First-principles data

Within SevenNet-0 (machine-learned potential), YAlO$_3$ (R3m) (remark: without LO-TO splitting) is found to have an ω$_{max}$(Γ) of 676 cm^-1.
Within MACE-MPA-0 (machine-learned potential), CuFeZr$_2$O$_6$ (R3) (remark: without LO-TO splitting) is found to have an ω$_{max}$(Γ) of 599 cm^-1.
Cd$_3$F$_2$Br$_2$Cl$_2$ (Fmmm) (-1% [010] uniaxial strain) was studied in DFT (PBEsol) (remark: without LO-TO splitting), where its ω$_{max}$(Γ) equals 479 cm^-1.
Within PET-OMat-S (machine-learned potential), AgZn$_5$AlSn (R3m) (remark: without LO-TO splitting) is found to have an ω$_{max}$(Γ) of 209 cm^-1.
Within PBE+D3, BaCu$_2$S$_2$ (I4/mmm) (+2% [100] uniaxial strain) (remark: without LO-TO splitting) is found to have an ω$_{max}$(Γ) of 287 cm^-1.
A 2D sheet of YTe$_2$I$_2$ was studied in DFT (PBEsol) (remark: without LO-TO splitting), where its ω$_{max}$(Γ) equals 229 cm^-1.
cubic perovskite KMgF3 (Pm-3m) (+1% biaxial strain in the (110) plane) was studied in DFT (PBE) (remark: without LO-TO splitting), where its ω$_{max}$(Γ) equals 424 cm^-1. Measurements on unstrained KMgF3 (cubic perovskite, Pm-3m) find a highest zone-centre phonon of 498 cm⁻¹ (highest of three infrared-active f1u modes, infrared absorption).
Cd$_6$Se$_5$Te (R3) was studied in PET-OMAD-S (machine-learned potential) (remark: without LO-TO splitting), where its ω$_{max}$(Γ) equals 188 cm^-1.
Within PET-OMat-S (machine-learned potential), Mn$_3$Co$_2$RuGe$_6$ (Cmmm) (remark: without LO-TO splitting) is found to have an ω$_{max}$(Γ) of 354 cm^-1.
SiGe (R$\bar{3}$m) ((11$\bar{2}$0) plane strained biaxially by -1%) was studied in GFN1-xTB (tight binding) (remark: without LO-TO splitting), where its ω$_{max}$(Γ) equals 405 cm^-1. Experiment gives Si0.5Ge0.5 (diamond-type random alloy, Fd-3m) a highest zone-centre phonon of 490 cm⁻¹ (film, 300 K, Raman scattering).
Within PET-MAD-S 1.6 (machine-learned potential), Ti$_2$CN (P4/mmm) (-0.8% [100] uniaxial strain) (remark: without LO-TO splitting) is found to have an ω$_{max}$(Γ) of 573 cm^-1.
Within DFT-LDA, MoSSe (P-6m2) (at 3 GPa) (remark: without LO-TO splitting) is found to have an ω$_{max}$(Γ) of 468 cm^-1. Experimentally, MoSSe (Janus 2H-type monolayer, P3m1) has a highest zone-centre phonon of 441 cm⁻¹ (monolayer, 298 K, Raman).
In2NSb (P3m1) was studied in CHGNet 0.3.0 (machine-learned potential) (remark: doubtful: it relaxed to a cell whose proportions differ from the given one's by over 8%; without LO-TO splitting), where its ω$_{max}$(Γ) equals 284 cm^-1.
1T-HfS$_2$ (shear strain of +2.25% between the [1$\bar{1}$00] and [11$\bar{2}$0] directions) was studied in optB88-vdW (remark: without LO-TO splitting), where its ω$_{max}$(Γ) equals 327 cm^-1. When unstrained HfS2 (P-3m1) is measured, the highest zone-centre phonon is 338 cm⁻¹ (Raman at room temperature).
Within DFT (PBE), ScF$_3$ (Fm$\bar{3}$m) (remark: without LO-TO splitting) is found to have an ω$_{max}$(Γ) of 427 cm^-1. Experiment gives ScF3 (Pm-3m) a highest zone-centre phonon of 520 cm⁻¹ (powder, infrared absorption band).
Within DFT (PBEsol), Zr3N (R-3c) (-2.25% biaxial strain in the (0001) plane) (remark: without LO-TO splitting) is found to have an ω$_{max}$(Γ) of 528 cm^-1.